DFT results

formula & space group & method & result & measured \\
\hline
AuTeBr$_{7}$ & P$\bar{1}$ & r2SCAN+rVV10 & density 5.05 g/cm³; energy above competing phases 20 meV/atom; cohesive energy 2.13 eV/atom & - \\
K$_{3}$Ca$_{2}$La$_{3}$S$_{8}$ & R$\bar{3}$m & r2SCAN & volume 27.5 Å³ per atom & - \\
UN & Fm$\bar{3}$m & PBE & largest atomic moment 1.06 μB; magnetisation 0.53 T; size of the spin polarisation at Fermi level 66 %; lead of parallel spins over the best other order 17 meV per magnetic atom & ordered moment 0.75 μB (for U) \\
Na$_{2}$BeC$_{4}$ & I$\bar{4}$2d & PBEsol & volume 16.8 Å³ per atom & - \\
ErCl$_{3}$ & P6$_{3}$/mcm & vdW-DF3-opt2 & energy of formation -2.40 eV per atom & ErCl3 (γ): formation enthalpy -231.8 kcal/mol (298 K) \\
Ba$_{2}$CuPdO$_{4}$ & C2/m & r2SCAN & net moment 0.00 μB per atom & - \\
NaBeN & P6$_{3}$/mmc & r2SCAN+rVV10 & energy of formation -0.71 eV per atom & - \\
BaAlF$_{5}$ & P2$_{1}$ & r2SCAN & shear modulus 19 GPa; Young's modulus 51 GPa & - \\
Cs$_{2}$Ba$_{3}$Sn$_{12}$ & P$\bar{3}$1m & r2SCAN & net moment 0.00 μB per atom & - \\
K3VO(CO3)(O2)2 & Cm & r2SCAN & volume 14.8 Å³ per atom & volume 15.14 Å³/atom (296 K, diffraction) \\
MnPoBr$_{6}$ & R3 & r2SCAN+U+rVV10 & volume 31.7 Å³ per atom & - \\
ThClF$_{3}$ & R$\bar{3}$m & HSE06 & computed band gap 5.82 eV & - \\